Simulation summary

WV2C2 (R-3m), on the lattice of TiV2C2; GGA-PBEsol; computed band-gap energy 0.00 eV
SbAsN₆ (R3); GGA-PBEsol; computed band-gap energy 0.79 eV
SrPtAs (I4₁md); GGA-PBEsol; computed band-gap energy 0.00 eV; vs measured: SrPtAs (P63/mmc): band gap 0 eV (a metal, no gap)
Cd₃Hg₂Zn₃S₈ (P3m1), -3% biaxial strain in the (0001) plane, other dimensions held; HSE; computed band-gap energy 1.63 eV